Relaxed structures from a DFT study of N on O's site in ZnO (P63mc); neutral

They can include metastable forms, forms that only their symmetry keeps from distorting, and reference structures, such as a clean host or a free molecule. Many lattices were held, and may come from another functional.

A supercell with the defect (1 N, 35 O and 36 Zn atoms, net moment 1 μB), relaxed in r2SCAN:
72
Lattice="9.7223 0 0 4.8612 8.4198 0 0 0 10.4402" pbc="T T T"
Zn 3.25 1.866 -0.001
Zn 6.507 1.872 0.014
Zn 9.783 1.911 0.021
Zn 4.858 4.676 0
Zn 12.977 7.508 0.013
O 3.227 1.845 1.984
O 6.489 1.86 1.996
N 9.717 1.865 1.983
O 4.833 4.662 1.982
O 8.066 4.702 1.968
O 11.313 4.675 1.983
O 6.488 7.44 1.969
O 9.727 7.485 1.98
O 12.958 7.498 1.997
Zn 1.579 0.889 2.567
Zn 4.861 0.933 2.613
Zn 3.21 3.722 2.602
Zn 6.465 3.739 2.605
Zn 9.661 3.73 2.567
Zn 4.852 6.537 2.605
Zn 11.343 6.548 2.612
Zn 8.113 6.554 2.616
Zn 8.129 0.953 2.67
O 1.616 0.922 4.566
O 4.856 0.932 4.593
O 8.076 0.919 4.642
O 3.231 3.735 4.584
O 6.47 3.736 4.589
O 9.71 3.739 4.563
O 4.852 6.541 4.589
O 8.103 6.547 4.595
O 11.338 6.544 4.592
Zn 3.228 1.863 5.204
Zn 6.464 1.873 5.242
Zn 9.718 1.865 5.199
Zn 4.849 4.67 5.218
Zn 8.092 4.672 5.209
Zn 11.33 4.669 5.203
Zn 6.474 7.475 5.21
Zn 9.723 7.483 5.225
Zn 12.957 7.466 5.241
O 3.248 1.871 7.187
O 6.488 1.871 7.223
O 9.731 1.876 7.182
O 4.859 4.676 7.201
O 8.096 4.678 7.189
O 11.347 4.684 7.186
O 6.48 7.479 7.19
O 9.728 7.487 7.205
O 12.967 7.489 7.223
Zn 1.626 0.934 7.808
Zn 4.862 0.937 7.837
Zn 8.12 0.946 7.837
Zn 3.236 3.739 7.826
Zn 6.48 3.746 7.835
Zn 9.724 3.748 7.806
Zn 4.864 6.545 7.836
Zn 8.104 6.549 7.818
Zn 11.345 6.548 7.837
O 1.643 0.931 9.78
O 4.883 0.942 9.819
O 8.153 0.966 9.83
O 3.237 3.739 9.81
O 6.482 3.743 9.817
O 9.73 3.768 9.778
O 4.862 6.549 9.817
O 8.112 6.555 9.798
O 11.361 6.564 9.82
Zn 8.106 4.684 10.427
Zn 11.345 4.688 10.439
Zn 6.489 7.485 10.429
Zn 9.728 7.487 10.439

A supercell with the defect (1 N, 95 O and 96 Zn atoms, net moment 1 μB), relaxed in r2SCAN:
192
Lattice="12.9631 0 0 6.4815 11.2264 0 0 0 15.6603" pbc="T T T"
Zn 9.75 1.872 0.014
Zn 13.019 1.898 0.025
Zn 4.858 4.676 -0.001
Zn 14.592 10.295 -0.001
Zn 17.838 10.312 0.014
O 3.214 1.845 1.982
O 6.479 1.866 1.982
O 9.742 1.862 1.999
N 12.959 1.871 1.979
O 4.836 4.662 1.981
O 8.088 4.67 1.98
O 11.31 4.715 1.97
O 14.55 4.673 1.983
O 6.469 7.473 1.979
O 9.714 7.479 1.976
O 12.963 7.492 1.978
O 16.198 7.484 1.981
O 8.116 10.242 1.969
O 11.347 10.289 1.978
O 14.59 10.295 1.981
O 17.824 10.306 1.998
Zn 1.575 0.883 2.574
Zn 4.853 0.933 2.605
Zn 8.105 0.938 2.612
Zn 3.207 3.725 2.6
Zn 6.466 3.74 2.607
Zn 9.714 3.744 2.606
Zn 12.898 3.726 2.574
Zn 4.85 6.536 2.607
Zn 8.096 6.544 2.605
Zn 14.576 6.545 2.606
Zn 11.339 6.569 2.613
Zn 6.478 9.344 2.606
Zn 9.737 9.342 2.613
Zn 12.97 9.361 2.61
Zn 16.206 9.355 2.612
Zn 11.375 0.949 2.675
O 1.613 0.924 4.57
O 4.855 0.934 4.586
O 8.094 0.936 4.592
O 11.32 0.923 4.644
O 3.23 3.737 4.583
O 6.473 3.74 4.589
O 9.714 3.742 4.589
O 12.949 3.746 4.573
O 4.855 6.543 4.589
O 8.098 6.547 4.587
O 14.579 6.548 4.587
O 11.34 6.553 4.593
O 6.477 9.349 4.589
O 16.199 9.35 4.593
O 9.723 9.353 4.593
O 12.964 9.357 4.591
Zn 3.228 1.865 5.204
Zn 6.473 1.87 5.219
Zn 9.704 1.878 5.236
Zn 12.961 1.873 5.207
Zn 4.85 4.671 5.215
Zn 8.094 4.677 5.218
Zn 11.335 4.68 5.215
Zn 14.571 4.674 5.205
Zn 6.477 7.477 5.217
Zn 9.717 7.482 5.221
Zn 12.962 7.486 5.22
Zn 16.2 7.479 5.219
Zn 8.098 10.285 5.215
Zn 11.343 10.291 5.219
Zn 14.584 10.292 5.223
Zn 17.821 10.272 5.236
O 3.236 1.868 7.188
O 6.478 1.87 7.2
O 9.714 1.873 7.214
O 12.962 1.871 7.192
O 4.856 4.675 7.196
O 8.096 4.677 7.199
O 11.337 4.678 7.197
O 14.578 4.677 7.189
O 6.478 7.48 7.199
O 9.718 7.482 7.201
O 12.961 7.485 7.201
O 16.201 7.483 7.201
O 8.098 10.287 7.196
O 11.342 10.29 7.2
O 14.583 10.291 7.204
O 17.822 10.283 7.214
Zn 1.616 0.933 7.822
Zn 4.856 0.936 7.825
Zn 8.095 0.934 7.838
Zn 11.34 0.935 7.822
Zn 3.234 3.739 7.818
Zn 6.476 3.741 7.829
Zn 9.717 3.745 7.833
Zn 12.959 3.742 7.821
Zn 4.857 6.545 7.829
Zn 8.098 6.546 7.83
Zn 11.34 6.549 7.826
Zn 14.581 6.545 7.825
Zn 6.481 9.349 7.832
Zn 9.721 9.355 7.826
Zn 12.962 9.355 7.831
Zn 16.199 9.351 7.838
O 1.624 0.935 9.803
O 4.864 0.936 9.806
O 8.103 0.936 9.819
O 11.344 0.937 9.805
O 3.242 3.743 9.799
O 6.481 3.742 9.811
O 9.721 3.742 9.813
O 12.964 3.746 9.803
O 4.861 6.548 9.811
O 8.101 6.548 9.811
O 11.344 6.551 9.807
O 14.585 6.552 9.806
O 6.481 9.354 9.813
O 9.725 9.355 9.806
O 12.966 9.357 9.812
O 16.205 9.357 9.819
Zn 3.244 1.874 10.43
Zn 6.482 1.872 10.443
Zn 9.727 1.871 10.443
Zn 12.965 1.873 10.425
Zn 4.86 4.677 10.438
Zn 8.101 4.678 10.442
Zn 11.343 4.68 10.433
Zn 14.587 4.68 10.43
Zn 6.481 7.484 10.442
Zn 9.723 7.485 10.436
Zn 12.965 7.485 10.437
Zn 16.205 7.485 10.442
Zn 8.104 10.289 10.432
Zn 11.344 10.293 10.437
Zn 14.585 10.292 10.447
Zn 17.827 10.295 10.442
O 3.251 1.875 12.41
O 6.488 1.87 12.425
O 9.734 1.87 12.427
O 12.971 1.875 12.404
O 4.861 4.677 12.421
O 8.103 4.676 12.424
O 11.34 4.681 12.412
O 14.592 4.684 12.41
O 6.481 7.485 12.423
O 9.722 7.483 12.416
O 12.966 7.486 12.418
O 16.207 7.49 12.425
O 8.103 10.285 12.412
O 11.346 10.292 12.418
O 14.588 10.294 12.428
O 17.829 10.301 12.426
Zn 1.628 0.934 13.024
Zn 4.864 0.936 13.049
Zn 12.967 3.748 13.026
Zn 8.103 6.549 13.048
Zn 11.344 6.55 13.044
Zn 14.585 6.55 13.049
Zn 9.725 9.354 13.044
Zn 12.965 9.356 13.048
Zn 8.111 0.939 13.055
Zn 11.361 0.946 13.058
Zn 3.239 3.742 13.05
Zn 6.481 3.742 13.051
Zn 9.725 3.742 13.052
Zn 4.861 6.548 13.05
Zn 6.483 9.356 13.051
Zn 16.211 9.361 13.055
O 1.642 0.926 14.994
O 4.872 0.937 15.032
O 8.124 0.944 15.04
O 11.386 0.959 15.044
O 3.236 3.74 15.033
O 6.481 3.743 15.033
O 9.725 3.741 15.034
O 12.967 3.76 14.997
O 4.861 6.547 15.032
O 8.103 6.548 15.03
O 11.347 6.556 15.023
O 14.59 6.556 15.031
O 6.482 9.357 15.034
O 9.732 9.353 15.023
O 12.973 9.361 15.03
O 16.222 9.369 15.039
Zn 11.35 4.682 15.648
Zn 8.11 10.291 15.647
Zn 3.243 1.865 15.656
Zn 6.493 1.871 15.658
Zn 8.104 4.677 15.658
Zn 14.579 4.682 15.658
Zn 6.482 7.485 15.658
Zn 9.725 7.484 15.656
Zn 12.965 7.488 15.656
Zn 16.209 7.493 15.658
Zn 11.348 10.29 15.656

A supercell with the defect (1 N, 35 O and 36 Zn atoms, net moment 1 μB), relaxed in HSE06 with r2SCAN's correction to the forces for the k-mesh:
72
Lattice="9.7644 0 0 4.8822 8.4562 0 0 0 10.4873" pbc="T T T"
Zn 3.28 1.881 0
Zn 6.541 1.885 0.019
Zn 4.882 4.7 0
Zn 13.04 7.545 0.018
O 3.243 1.854 1.989
O 6.503 1.865 2.006
N 9.746 1.863 2.005
O 4.849 4.681 1.989
O 8.087 4.719 1.97
O 11.362 4.694 1.988
O 6.507 7.463 1.972
O 9.759 7.51 1.989
O 13.006 7.524 2.007
Zn 1.6 0.878 2.569
Zn 4.875 0.93 2.625
Zn 3.219 3.735 2.614
Zn 6.482 3.747 2.617
Zn 9.695 3.769 2.568
Zn 4.863 6.561 2.618
Zn 8.137 6.576 2.625
Zn 11.385 6.574 2.623
Zn 8.142 0.947 2.693
O 1.619 0.93 4.579
O 4.875 0.935 4.617
O 9.752 3.75 4.572
O 3.244 3.751 4.605
O 6.498 3.752 4.611
O 4.872 6.571 4.612
O 8.136 6.574 4.614
O 11.386 6.571 4.615
O 8.11 0.924 4.673
Zn 3.242 1.871 5.225
Zn 9.76 1.873 5.226
Zn 4.871 4.692 5.239
Zn 8.128 4.691 5.229
Zn 11.379 4.688 5.223
Zn 6.502 7.511 5.23
Zn 9.764 7.515 5.246
Zn 6.491 1.881 5.266
Zn 13.012 7.5 5.266
O 3.26 1.877 7.219
O 9.774 1.885 7.222
O 4.878 4.695 7.231
O 8.13 4.696 7.219
O 11.392 4.703 7.216
O 6.505 7.512 7.221
O 9.767 7.517 7.236
O 6.515 1.877 7.258
O 13.021 7.523 7.257
Zn 1.634 0.935 7.844
Zn 9.763 3.767 7.841
Zn 8.136 6.576 7.848
Zn 4.881 0.938 7.871
Zn 8.152 0.948 7.878
Zn 3.248 3.753 7.856
Zn 6.504 3.759 7.867
Zn 4.881 6.572 7.868
Zn 11.392 6.576 7.87
O 1.661 0.936 9.831
O 3.254 3.759 9.849
O 9.776 3.797 9.827
O 8.15 6.587 9.837
O 4.912 0.948 9.86
O 8.202 0.979 9.889
O 6.511 3.761 9.857
O 4.885 6.579 9.858
O 11.414 6.601 9.861
Zn 9.848 1.936 10.473
Zn 8.135 4.712 10.469
Zn 11.406 4.721 10.485
Zn 6.519 7.514 10.472
Zn 9.774 7.523 10.486

A supercell with the defect (1 N, 35 O and 36 Zn atoms, net moment 1 μB), relaxed in PBEsol with r2SCAN's correction to the forces for the k-mesh:
72
Lattice="9.708 0 0 4.854 8.4074 0 0 0 10.449" pbc="T T T"
Zn 3.235 1.864 0.001
Zn 6.492 1.868 0.009
Zn 9.743 1.895 0.044
Zn 4.854 4.673 0.001
Zn 12.953 7.494 0.009
O 3.222 1.845 1.984
O 6.473 1.857 1.99
N 9.701 1.86 1.979
O 4.832 4.658 1.982
O 8.065 4.693 1.973
O 11.299 4.666 1.982
O 6.481 7.44 1.975
O 9.713 7.475 1.979
O 12.935 7.48 1.99
Zn 1.558 0.909 2.58
Zn 4.849 0.93 2.617
Zn 8.125 0.953 2.65
Zn 3.209 3.719 2.603
Zn 6.462 3.734 2.605
Zn 9.656 3.697 2.573
Zn 4.848 6.532 2.606
Zn 8.098 6.542 2.622
Zn 11.322 6.533 2.616
O 1.624 0.924 4.58
O 4.854 0.934 4.594
O 8.069 0.923 4.626
O 3.232 3.735 4.583
O 6.465 3.736 4.587
O 9.702 3.744 4.573
O 4.85 6.535 4.588
O 8.096 6.542 4.598
O 11.325 6.539 4.592
Zn 3.232 1.868 5.215
Zn 6.464 1.876 5.239
Zn 9.711 1.869 5.196
Zn 4.849 4.668 5.225
Zn 8.087 4.67 5.216
Zn 11.322 4.667 5.212
Zn 6.47 7.47 5.219
Zn 9.713 7.476 5.233
Zn 12.945 7.463 5.239
O 3.238 1.867 7.194
O 6.47 1.866 7.218
O 9.708 1.868 7.177
O 4.847 4.667 7.206
O 8.079 4.669 7.194
O 11.326 4.672 7.191
O 6.466 7.465 7.197
O 9.708 7.473 7.211
O 12.942 7.472 7.218
Zn 1.613 0.931 7.816
Zn 4.848 0.933 7.845
Zn 8.099 0.939 7.834
Zn 3.227 3.731 7.838
Zn 6.466 3.736 7.844
Zn 9.703 3.734 7.812
Zn 4.851 6.533 7.845
Zn 8.085 6.535 7.831
Zn 11.323 6.533 7.844
O 1.631 0.935 9.784
O 4.868 0.942 9.825
O 8.121 0.955 9.817
O 3.234 3.736 9.819
O 6.474 3.738 9.824
O 9.713 3.753 9.779
O 4.856 6.543 9.824
O 8.097 6.545 9.809
O 11.339 6.55 9.825
Zn 8.1 4.675 10.442
Zn 11.321 4.674 10.448
Zn 6.479 7.484 10.445
Zn 9.712 7.476 10.448
